First-principles data

- YAg3PdO4 (yttrium silver palladium oxide) in Cmce: HSE calculated least direct gap 1.59 eV, density 7.34 g/cm³
- La2MgPtSe5 (lanthanum magnesium platinum selenide) in P2_1/c: r²SCAN calculated least direct gap 1.53 eV
- RuPoBr6 in P-31c: HSE06+D3 calculated least direct gap 1.89 eV, density 5.65 g/cm³
- SrTcO3 in C2/c: HSE calculated least direct gap 2.94 eV
- AgMn2AlTe4 (silver manganese aluminum telluride) in I-42m: HSE calculated least direct gap 2.77 eV, calculated band gap with spin-orbit coupling 2.45 eV
- CrRuO5 in P4/n: HSE06+D3 calculated least direct gap 1.74 eV, density 4.94 g/cm³
- NaSiB3 in R-3m: r²SCAN calculated least direct gap 2.99 eV
- MgAl2Se4 (magnesium aluminum selenide) in Pm: HSE calculated least direct gap 2.13 eV
- YInSe2 (yttrium indium selenide) in R-3m: HSE calculated least direct gap 2.06 eV, calculated band gap with spin-orbit coupling 1.15 eV
- Sr3Fe3N5 (strontium iron nitride) in P-1: HSE calculated least direct gap 2.11 eV
- Zn2O(CN2) in P4/nmm: r²SCAN+rVV10 calculated least direct gap 2.20 eV
- PbGe2O6 in P-31m: HSE calculated least direct gap 1.74 eV
- Sc4InN5 (scandium indium nitride) in P4/nmm: r²SCAN calculated least direct gap 0.35 eV
- K4MnGa3O8(OH)4 in P-4: HSE calculated least direct gap 1.96 eV, calculated band gap with spin-orbit coupling 1.88 eV
- Lu2RuO5 (lutetium ruthenium oxide) in P2_1/c: HSE calculated least direct gap 2.27 eV, density 9.17 g/cm³
- aluminium phosphate in P2_1: r²SCAN0 calculated least direct gap 8.57 eV, density 2.19 g/cm³, energy above competing phases 7 meV/atom [experimental value: AlPO4 (phase not stated): density 2566 kg/m³ (298 K)]
- K2PrCl5 in Pnma: HSE (remark: 4f levels left out) calculated least direct gap 6.09 eV
- Ni3MnFe2O8 in Imma: HSE calculated least direct gap 2.76 eV, density 5.49 g/cm³, energy above competing phases 12 meV/atom
- YBiCoS5 (yttrium bismuth cobalt sulfide) in P1: r²SCAN+rVV10 calculated least direct gap 1.00 eV
- SiOS in I2_12_12_1: HSE calculated least direct gap 4.72 eV
- CuTaO3 (copper tantalum oxide) in C2/m: HSE calculated least direct gap 2.93 eV [experimental value: CuTaO3 (R-3c): band gap 2.23 eV (powder, diffuse reflectance)]
- Li2Ti2VN5 (lithium titanium vanadium nitride) in P-1: r²SCAN calculated least direct gap 1.09 eV
- hafnium carbonate in I-42d: r²SCAN+rVV10 calculated least direct gap 5.52 eV
- Mg2Si3Te4S4 in I-42m: HSE calculated least direct gap 2.98 eV, calculated band gap with spin-orbit coupling 2.69 eV
- AgThNTe in P4/nmm: HSE calculated least direct gap 2.00 eV
- MnScO3 (manganese scandium oxide) in Cc: HSE calculated least direct gap 2.72 eV
- bismuth(III) oxide in R-3m: HSE calculated least direct gap 2.39 eV [experimental value: Bi2O3 (β, tetragonal, P-421c): band gap 2.58 eV]
- YMn3O5 in P3m1: HSE calculated least direct gap 1.77 eV
- GeMoSe5 in P2_1: r²SCAN+rVV10 calculated least direct gap 1.34 eV
- MgCr(CO3)2 in P-1: HSE06+D3 calculated least direct gap 3.83 eV, density 3.39 g/cm³
- Ba2Sr2BeO5 (barium strontium beryllium oxide) in Cmcm: r²SCAN calculated least direct gap 3.16 eV
- TlCuFe2Se2S2 in C2/m: HSE calculated least direct gap 1.67 eV, calculated band gap with spin-orbit coupling 1.50 eV